vdW-DF2 gives L10 NiFe a net spin moment of 1.6 μ_B/atom. Measurements on Fe0.5Ni0.5 (alloy, Fm-3m) find a saturation moment per atom of 1.65 μB (magnetisation).

rev-vdW-DF2 predicts that Hf₂Si₃C₅ (I4̄m2) (remark: doubtful: it includes the strain energy of another functional's geometry) has a formation enthalpy of -0.2 eV/atom.

r2SCAN meta-GGA gives CaB₂GeO₆ (R3̄) a CBM effective mass of 1.31 m_e.

DFT (PBEsol) gives Au₂SbSn (Pm) a Voigt-Reuss-Hill Poisson ratio ν_VRH of 0.396, a longitudinal sound velocity vl (polycrystalline) of 3.217 km/s, a vt (polycrystal) of 1.333 km/s and a θD from elastic constants of 160.9 K.

HSE12s predicts that HfZrNiGa₃ (R3m) has an electronic DOS in a window of about ±0.4 eV centered on the Fermi energy of 0.599 states/eV per atom.

MACE-MPA-0 (machine-learned potential) predicts that MgCuZnCdSe₄ (I4̄) has a formation enthalpy of -0.6 eV/atom.

rev-vdW-DF2 predicts that Ta₂B (R3m) (using the Zr₂B cell parameters) has an electronic DOS in a window of about ±0.2 eV centered on the Fermi energy of 0.901 states/eV per atom.

MACE-MPA-0 (machine-learned potential) predicts that ZnSiO₃ (P1̄) has a V/N of 13 Å³/atom. Experiment gives ZnSiO3 (C2/c) a volume of 11.05 Å³/atom (diffraction).

PET-MAD-S 1.6 (machine-learned potential) predicts that PtS (P4₂/m) (-4.5% uniaxial deformation along [110], cell otherwise fixed) has a lowest optical phonon frequency at Γ (imaginary shown as negative) of 86.39 cm⁻¹.

HSE06 hybrid DFT predicts that CdHg₃STe₃ (R3m) has a calculated E_gap of 0.3 eV.

r2SCAN meta-GGA predicts that TaCu₂ (I4/mmm) has a ρ0λ along c of 8.176 10⁻¹⁶ Ω m².

BEEF-vdW gives Pt₂Cu (I4/mmm) a calculated E_gap of 0.0 eV.